DFT results

Formula & Space group & Case & measured & Method & Remark & Net magnetic moment [μB/atom] \\
\hline
SrMgZrVO6 & F-43m & - & - & DFT (r2SCAN) & - & 0.10 \\
YCo3 & R-3m & ε = +2.4% along [0001], all other strain components zero & unstrained YCo3 (R-3m): saturation moment per atom 0.38 μB (crystalline, average Co moment) & vdW-DF-cx & - & 0.83 \\
RhFe & I4_1/amd & - & RhFe (CsCl-type, Pm-3m): saturation moment per atom 1.85 μB (polycrystal, 52.0 at.% Rh; high-temperature ferromagnetic phase, extrapolated to 0 K, magnetization) & DFT (r2SCAN) & - & 1.98 \\
Sr2LaFe3O9 & P-3m1 & biaxial ε∥ = +0.5%, (0001) plane & - & DFT (PBEsol) & - & 0.64 \\
TiMnO3 & R3c & - & - & TPSS & not the ground state & 1.00 \\
Sr2FeCuP2 & P-6m2 & - & - & hybrid DFT (HSE06) & not the ground state & 0.54 \\
RuCo4Ni & P3m1 & - & - & DFT (r2SCAN) & - & 1.27 \\
Hf5MoCo4 & P4/mmm & - & - & DFT (LDA) & - & 0.11 \\
SrCrO2 & P4/mmm & biaxial ε∥ = -1%, (100) plane & - & optPBE-vdW & - & 0.00 \\
Sr2CrTaO6 & P4/mbm & spins alternating (100) planes & - & PBEsol+SOC & - & 0.00 \\
C8H5NiS5 & P2_1 & - & - & rVV10 & - & 0.05 \\
Co2Pt & P-3m1 & - & - & DFT (PBEsol) & - & 1.23 \\
C15 ZrFe2 & Fd-3m & same cell size and shape as NpFe2 & unstrained ZrFe2 (Fd-3m): net moment 1.05 μB/atom (at 4.2 K) & HISS & - & 1.23 \\
LiVPO5 & C2/m & - & - & DFT (PBEsol) & - & 0.12 \\
ScCr2Ge2 & I4/mmm & biaxial ε∥ = -1.5%, (001) plane & - & SOGGA & - & 0.00 \\
Mn2Fe3Al4 & P-3m1 & pressure: 12 GPa & - & PBEsol+SOC & - & 1.06 \\